First-principles data

When Mg2CdHg4S7 [R3m] (biaxial ε∥ = +1%, (0001) plane) is calculated with HSE06, the mean atomic volume is 25.2 Å^3/atom. We ran PET-MAD-S 1.6 (machine-learned potential) on AlGa3TiO8 [Cm] (at p = 5 GPa) and found that its mean atomic volume is 10.5 Å^3/atom. When CaAu3Si [I4mm] is calculated with PET-OMat-S (machine-learned potential), the arithmetic mean of the Voigt and Reuss shear moduli is 11.81 GPa, the isotropic Young's modulus in the Voigt–Reuss–Hill (VRH) scheme is 33.82 GPa, the C11 is 103.4 GPa, the C12 is 58.63 GPa, the C13 is 86.37 GPa and the C33 is 106.1 GPa. When Mg4AuCu [I422] is calculated with LDA, the DOS within ~0.2 eV of EF is 0.358 states/eV per atom. We ran SG4 on rock-salt HfC [Fm-3m] (remark: without LO-TO splitting) and found that its top zone-centre optical mode is 458 cm^-1. We ran PBEsol on Zn2ScSn [P4/mmm] (remark: without LO-TO splitting) and found that its top zone-centre optical mode is 258 cm^-1. When MgCd3Te4 [P3m1] is calculated with TM, the theoretical Eg^dir is 1.325 eV. We ran r2SCAN on AgZnAlTe3 [Cm] (remark: without LO-TO splitting) and found that its top zone-centre optical mode is 329 cm^-1. We ran r2SCAN on Ni3Sn4 [C2/m] and found that its shortest Sn–X distance (X in the first shell) is 2.533 Å and its largest Sn–ligand distance in the first coordination shell is 2.945 Å. We ran PBEsol on Ga2BN2P [Imm2] (under uniaxial strain of -1% in the [001] direction) and found that its mean atomic volume is 11.5 Å^3/atom. When SrCu2P [I-4m2] is calculated with PET-OMat-S (machine-learned potential), the arithmetic mean of the Voigt and Reuss shear moduli is 31.55 GPa, the isotropic Young's modulus in the Voigt–Reuss–Hill (VRH) scheme is 81.23 GPa, the C11 is 131.3 GPa, the C12 is 34.35 GPa, the C13 is 31.10 GPa and the C33 is 118.3 GPa. When Ra2AsI [R-3m] is calculated with r2SCAN, the electron effective mass is 0.46 m_0. We ran HSE06 on TiPdSi [P63mc] and found that its C33 is 198.6 GPa, its C44 is 77.58 GPa, its Poisson's ratio (Hill) is 0.305, its vL (polycrystal) is 6.239 km s⁻¹, its polycrystalline shear wave velocity is 3.303 km s⁻¹ and its ΘD (elastic) is 445.2 K. When NaNbF6 [Fm-3m] is calculated with r2SCAN, the mean atomic volume is 18.0 Å^3/atom. We ran r2SCAN+rVV10 on Zr3S2Se4 [R3] (+2% uniaxial strain along [0001], other dimensions held) and found that its theoretical Eg^dir is 1.393 eV. We ran PET-MAD-S 1.6 (machine-learned potential) on K2CdSnBi2 [P3m1] and found that its bulk modulus is 18 GPa. We ran HSE06 on SnSc4Te7 [P-3m1] and found that its theoretical Eg^dir is 1.325 eV. We ran PET-MAD-S 1.6 (machine-learned potential) on ScPt2Ag [I4/mmm] and found that its C44 is 89.12 GPa, its Poisson's ratio (Hill) is 0.305, its vL (polycrystal) is 4.238 km s⁻¹, its polycrystalline shear wave velocity is 2.245 km s⁻¹ and its ΘD (elastic) is 293.7 K. When CsMgAs [P4/nmm] is calculated with r2SCAN (remark: without LO-TO splitting), the top zone-centre optical mode is 289 cm^-1. When LiO4Cl [I-42m] is calculated with MS2 (remark: doubtful), the direction-averaged hole mass mh (harmonic mean) is 4.275 m_0. We ran PBEsol on LaCo2Sb2 [Fmmm] and found that its net magnetization is 0.33 μB/atom. When CeAu2Al [Fm-3m] is calculated with r2SCAN (remark: doubtful), the average band velocity magnitude at EF is 4.005 10⁵ m/s. We ran r2SCAN on Ga3NP2 [I-4m2] (-2% uniaxial strain along [001]) and found that its theoretical band gap is 0.75 eV. We ran r2SCAN on In2Ti2O7 [C2/m] (-3% biaxial strain in the (001) plane, other dimensions held) and found that its elastic strain energy is 27.47 meV/atom and its mean in-plane stress σ∥ (positive = tensile) is -11.33 GPa. We ran HSE06 on CsAlTe2 [C2/c] and found that its electron effective mass is 0.66 m_0. When MgLi2SnSSe3 [Cm] is calculated with PET-OMat-S (machine-learned potential), the formation energy per atom is -0.98 eV/atom. We ran r2SCAN on Hf2NiSn3 [R-3m] and found that its formation energy per atom is -0.06 eV/atom. We ran r2SCAN on NaHI2 [I4/mcm] and found that its calculated density is 3.861 g/cm3, its average distance from each atom to its closest neighbor is 2.302 Å, its cell parameter a is 7.761 Å, its length of lattice vector c is 7.933 Å and its average Na-site bond length (8 nearest neighbors) is 3.488 Å. When Hf2TiSe3S3 [P1] (at p = 1.5 GPa) is calculated with PET-OMAD-S+D3(BJ) (machine-learned potential) (remark: without LO-TO splitting), the top zone-centre optical mode is 335 cm^-1. When Hf5Au [P4/mmm] is calculated with PBEsol, the theoretical band gap is 0.00 eV. When CdZnSSe [R3m] ([0001] axis strained by -4.5%, remaining dimensions unchanged) is calculated with PBE0, the theoretical band gap is 2.52 eV. Experimentally, Cd0.5Zn0.5S0.5Se0.5 (wurtzite, P63mc) has a band gap of 2.45 eV (film, 300 K, optical transmission). We ran r2SCAN on Ti2Ag2C [R-3m] (remark: doubtful) and found that its ab-plane electron-phonon resistivity at room temperature is 50.69 μΩ cm, its ρph(300 K) along c is 46.67 μΩ cm, its e-ph coupling constant is 0.229 and its conduction-electron mean free path at room temperature is 7.155 nm.